Formula; Space group; Case; Functional; Calculated E_gap [eV]; experimental value
Pb2SSe; P4/mmm; (110) surface, 12.0 Å film; MS2; 1.34; bulk PbS0.5Se0.5 (alloy, Fm-3m): band gap = 0.33 eV (300 K)
boron nitride (BN); P-6m2, hexagonal; nanosheet, 2L; DFT-HSE06; 5.74; BN (P-6m2): optical gap = 6.1 eV (film, 1 layer, 10 K, deep-UV reflectance and photoluminescence)
zirconium tetrachloride (ZrCl4); P2/c, monoclinic; -; PBE0; 5.61; -
FeNiS2 (iron nickel sulfide); -; nanosheet; DFT-r2SCAN; 0.00; -